Crystal  Symmetry  System  measured  Method  Remark  Result
Co1 Ru2 Sn1  Fm-3m  -  -  DFT (PBEsol)  -  a 6.114 Å
ordered Si1.5Ge0.5C  I-4m2  -  -  DFT (PBE)  doubtful: it includes the strain energy of another functional's geometry  E_form 0.2 eV atom⁻¹
Bi2 S1 Te2  R3m  2D slab, 1-layer  -  PBE+D3(BJ)  doubtful  IP 5.3 eV
S1 Se1 Sn1  -  (110) slab, approximately 8 Å thick, {100} in cubic notation  -  HSE06@PBE  -  computed direct band gap 1.491 eV
MoS2  -  neutral S vacancy in a sheet, under -2.4% of biaxial strain in its plane, 36-atom cell  -  hybrid DFT (HSE06)  -  computed widest band gap in the vicinity of the Fermi level 1.887 eV; computed E_gap (HOMO-LUMO) 1.887 eV
TiO2  Pnma  -  TiO2 (phase not stated): formation enthalpy = -944 kJ/mol (298 K)  DFT (PBE)  -  E_form -3.0 eV atom⁻¹
Si4C3Ge  P-4m2  neutral F interstitial, 32-atom cell  -  DFT (r2SCAN)  -  N(E) within ~0.4 eV of E_F 0.135 states/eV per atom
diamond cubic Sn  -  (111) surface, d_slab = 15.1 Å, hydrogen termination  -  DFT (PBEsol)  -  distance between the slab's top and bottom atomic planes, not counting H 12.11 Å; minimum pair distance r_min (H atoms omitted) 2.809 Å
cubic perovskite RbCaF3  -  neutral vacant Rb site, 40-atom simulation cell, with respect to the elemental phases  -  r²SCAN+D3(BJ)-ATM  doubtful: the cell's symmetry or starting geometry may have kept it from a lower structure  ΔE_f 7.1 eV
Cd3 Ta1  P4/mmm  W dopant on a Ta site, +0.5% biaxial strain in the (001) plane, 1/8 doping  -  DFT (PBEsol)  -  a 4.237 Å; lattice parameter c 4.178 Å; mean dopant-site bond length (CN = 12) 2.968 Å; relative variation of the volume per atom -0.407 %
Pt3 Sc2 Si2  Pbam  (010) surface, 13.1 Å thick film  -  vdW-DF-cx  -  N(E) within ~0.2 eV of E_F 0.385 states/eV per atom
Ga3 Hf3 Nb2  P6_3/mcm  neutral vacant Nb site, 32-atom simulation cell  -  DFT (LDA)  -  mean outward relaxation of the nearest neighbours around the defect -0.058 Å; maximum host-atom displacement Δr_max 0.069 Å
Mo2 S6 W1  Cm  2D slab, 1-layer  -  PBE+D3(BJ)  -  cleavage energy 0.5 J/m2
Ca2N  -  (11-20) film, about 9 Å thick  -  DFT (PBE)  -  a 6.251 Å; b-axis lattice constant 6.749 Å; mean nearest-neighbour (NN) spacing 2.284 Å; z_max − z_min of the atomic positions 7.132 Å
ordered InAs0.75P0.25  P-43m  -  -  MACE-MPA-0 (machine-learned potential)  -  isotropic aggregate V_S 2.093 km/s; Debye temperature from elastic constants 227.6 K
CsBrF  I4/mmm  -  -  SevenNet-0 (machine-learned potential)  -  average volume per atom 32 Å3/atom
ordered Cd0.5Hg0.5BeS2  P3m1  (11-20) surface, 9.3 Å thick film  -  r²SCAN+SOC  doubtful: it includes the strain energy of another functional's geometry  γ_surf 0.1 J/m2
Mg2 Pb3 S6 Sn1  P3m1  -  -  DFT (PBEsol)  -  computed E_gap (HOMO-LUMO) 0.079 eV
beta-Ge3N4  P6_3/m  C dopant on a N site (site 2 of 2), substitution level 1/16  -  DFT (PBE)  -  energy of substitution 2.4 eV
ordered Cd0.5Hg0.5S0.5Se0.5  R3m  (11-20) surface, 6.4 Å thick film  -  DFT (PBEsol)  -  γ_surf 0.3 J/m2
alpha-MoB2  -  -  volume = 8.27 Å³/atom (diffraction)  DFT (PBEsol)  -  average volume per atom 9 Å3/atom
ordered CdS0.5Te0.5  P3m1  (11-20) surface, 4.3 Å thick film  -  DFT (PBEsol)  -  γ_surf 0.2 J/m2
CO2  P3221  (0001) surface, 4.6 Å film  -  DFT (PBE)  doubtful: it includes the strain energy of another functional's geometry  γ_surf -1.2 J/m2
Cu  -  (111) slab, approximately 8 Å thick  -  MS2  -  N(E) within ~0.2 eV of E_F 0.329 states/eV per atom